DFT results

WGeSi (I4mm), (110) facet, 4.6 Å thick layer | PBE (remark: doubtful: it includes the strain energy of another functional's geometry) | surface energy per unit area 1.8 J m⁻²
SnSi3 (Fmm2), (010) surface, 14.4 Å film, hydrogen-capped | PBEsol | centre-to-centre vertical distance between the film's highest and lowest atoms other than hydrogen 13.11 Å | minimum interatomic distance excluding H atoms 2.358 Å
InSb-I, (110) facet, 9.4 Å thick layer | TPSS | E_vac − E_CBM 3.8 eV; vs experimental value: electron affinity 4.59 eV (single crystal, (110) face, photoelectric threshold minus gap)
Ba2ZrS4 (I4/mmm), (100) surface, 7.4 Å film | PBEsol | E_vac − E_CBM 3.4 eV
GaAlNP (Cm), (010) surface, 5.2 Å film | PBE+D3 | E_vac − E_CBM 3.9 eV
HgCd5S3Te2Se (Pm) | revPBE+D3(BJ) | E_form -0.4 eV atom⁻¹
GaAl2In2Sb5 (Cm) | PBEsol+D3(BJ) (remark: doubtful: it includes the strain energy of another functional's geometry) | mixing enthalpy with respect to Imm2 GaAl4Sb5 and Imm2 GaIn4Sb5 1.032 meV/atom
CuCNSe (R3m), Cl_Se defect, site fraction 1/8 | PBEsol (remark: doubtful: the moment doesn't fit the electron count, so bands are partly filled on this k-mesh) | net magnetic moment of the simulation cell (spin only) 0.555 μ_B | maximum atom-resolved spin moment 0.041 μ_B
B2 RhAl (Pm-3m), (110) surface, 12.7 Å film | MACE-MPA-0 (machine-learned potential) | surface energy per unit area 1.8 J m⁻²
AlLiO2 (P4_12_12), Sn_Al defect, site fraction 1/8 | WC | net magnetic moment of the simulation cell (spin only) 0.926 μ_B | maximum atom-resolved spin moment 0.258 μ_B
SnCs2Br2I4 (Imm2) | HSE06@PBE | calculated minimum direct band gap 0.999 eV; vs experimental value: SnCs2Br2I4 (alloy, Fm-3m): band gap 1.4 eV (film, from diffuse reflectance spectra)
cubic NiAs2, (001) facet, 11.6 Å thick layer | r2SCAN | work function 4.9 eV
SnPbSi4Ge6 (C2) | PET-OMat-S (machine-learned potential) | atomic volume 25 Å³/atom
rutile-type IrO2, (001) facet, 7.9 Å thick layer | PBE | density of states within about 0.2 eV of the Fermi energy 0.848 states/eV per atom
ZrN (P63/mmc), (10-10) surface, 8.3 Å film | LDA | density of states within about 0.2 eV of the Fermi energy 0.391 states/eV per atom
AlYO3 (R-3c), Cd_Al defect, dopant: Cd, 25% | B3LYP | calculated widest DOS gap near the Fermi level EF 5.475 eV | calculated occupied-unoccupied gap 0.000 eV | net magnetic moment of the simulation cell (spin only) 1 μ_B | maximum atom-resolved spin moment 0.139 μ_B